Computed values

Formula, Symmetry, Case, Functional, Remark, V/N [Å3/atom], measured
Ti4Ca2SrBaO12, I4/mmm, ε_biax = +2% in the (001) plane, r²SCAN, -, 12.2, -
Al2Sc4GaN7, I4mm, ε_biax = +0.75% in the (110) plane, PBE, -, 10.7, -
AlInO3, R3c, -, PBEsol, -, 10.2, -
SrCaGaTaO6, I-4, +2.4% biaxial strain in the (001) plane, PBEsol, -, 12.2, -
zinc-blende tin carbide, -, -, SCAN, -, 16.0, -
Al2Cu3Ni3, R-3m, -, r²SCAN, -, 11.5, -
Sc3PbC, Pm-3m, -, r²SCAN, -, 18.9, -
Ga4TaHf, Pmmm, -, PBE, -, 17.5, -
GeSi2O6, C2, -2.4% uniaxial strain along [100], PET-OMat-S (machine-learned potential), -, 13.4, -
InAl3N4, Cm, under uniaxial strain of -1.5% in the [010] direction, r²SCAN, -, 11.5, -
cubic perovskite gadolinium aluminate, -, -, rigid-ion Morse (force field), -, 10.8, "GdAlO3 (Pnma): volume = 10.38 Å³/atom (295 K, diffraction)"
TiCs4GeCl12, R-3m, -, r²SCAN+D3(BJ), -, 29.5, -
Na2ZnCoF7, Ima2, -, PBE+U, -, 13.1, -
ScLaMgO4, I4mm, -, LDA, -, 11.7, -
Ru2CoHf3B3, Amm2, ε_biax = +1% in the (100) plane, PBEsol, -, 12.4, -
Fe8WMoTi2, P3m1, -, PBEsol, doubtful, 11.7, -